Computed values

When AlGaPSb (space group Pmm2) is calculated with DFT-PBE, the calculated smallest direct gap is 0.341 eV.
We ran HSE06@PBE on aluminum thiophosphate (space group P222) and found that its calculated smallest direct gap is 3.808 eV.
We ran DFT (LDA) on Sn<sub>2</sub>LaKO<sub>6</sub> (space group P4/mmm) ((001) plane strained biaxially by +2%) and found that its calculated smallest direct gap is 1.336 eV.
In experiments on unstrained Te (P3221), the band gap is 0.33 eV. When trigonal tellurium (+2.4% [1-100] uniaxial strain) is calculated with DFT-r2SCAN, the calculated smallest direct gap is 0.597 eV.
We ran GW (G0W0 from PBE) on AlCu<sub>2</sub>ScO<sub>4</sub> (space group P-3m1) and found that its calculated smallest direct gap is 3.205 eV.
When ordered Sn<sub>0.125</sub>Si<sub>0.375</sub>Ge<sub>0.5</sub> (space group Amm2) (+1.2% [010] uniaxial strain) is calculated with DFT-HSE06, the calculated smallest direct gap is 0.629 eV.
We ran GW (G0W0 from LDA) on calcium carbide-I (space group I4/mmm) and found that its calculated smallest direct gap is 4.412 eV.
We ran HSE06@PBE on AlInPSb (space group Pmm2) (+2.25% axial strain along [100] at fixed cross-section) and found that its calculated smallest direct gap is 0.922 eV.